HSE06 run on tetragonal CsTl4I5 [P4/m] finished: calculated band gap = 2.93 eV
r²SCAN+rVV10 run on CuF [F-43m] finished: calculated band gap = 0.00 eV
r2SCAN run on BaFe2Se2S2 [Cm] finished: calculated band gap = 1.15 eV
HSE06 with spin-orbit coupling run on aleksite (PbBi2Te2S2) finished: calculated band gap = 0.16 eV
r2SCAN run on orthorhombic BaGdScO4 [Cmcm] finished: calculated band gap = 3.99 eV
HSE06 run on Hg3(BO3)2 [P-1] finished: calculated band gap = 3.73 eV
HSE06 run on monoclinic CaO2 [C2/c] finished: calculated band gap = 5.17 eV
PBE run on tetragonal Cs5GdSe4 [P-4m2] finished: calculated band gap = 1.64 eV
r2SCAN run on triclinic AgCuF4 [P-1] finished: calculated band gap = 0.55 eV
HSE06 run on monoclinic Ra2SrMoO6 [C2/m] finished: calculated band gap = 3.51 eV
r2SCAN run on rhombohedral KLuSe2 [R-3m] finished: calculated band gap = 2.36 eV
GW (G0W0@r²SCAN) run on cubic GeI2 [Fd-3m], start: r²SCAN finished: calculated band gap = 3.21 eV; vs experiment: GeI2 (P-3m1): band gap = 2.59 eV (optical measurement)
r²SCAN+U run on rhombohedral LiAsO3 [R3c] finished: calculated band gap = 2.34 eV
r2SCAN run on Y3Cm2P4 [R-3m] finished: calculated band gap = 0.00 eV
HSE06 run on monoclinic LaTaO4 [C2/c] finished: calculated band gap = 5.69 eV
HSE06 run on tetragonal BaCl2F8 [I422] finished: calculated band gap = 5.48 eV
HSE06 run on Tl2TiS3 [P21/m] finished: calculated band gap = 0.96 eV
HSE06 run on orthorhombic ordered KCd0.5Zn0.5P [Ibam] finished: calculated band gap = 1.39 eV
r²SCAN+rVV10 run on monoclinic In5S5Cl [P21/m] finished: calculated band gap = 1.39 eV
r2SCAN run on tetragonal Y4MgNi2Bi [I4/mcm] finished: calculated band gap = 0.00 eV
DD-r²SCANH with spin-orbit coupling run on SrCaPb2O6 [Pmn21] finished: calculated band gap = 1.97 eV
HSE06 run on orthorhombic Rb2AuSn [Cmcm] finished: calculated band gap = 0.00 eV
r²SCAN+U run on hexagonal VO2 [P-62c] finished: calculated band gap = 1.18 eV; vs experiment: VO2 (phase not stated): band gap = 0.6 eV (approximate value)
HSE06 run on monoclinic LuYCl6 [C2] finished: calculated band gap = 6.00 eV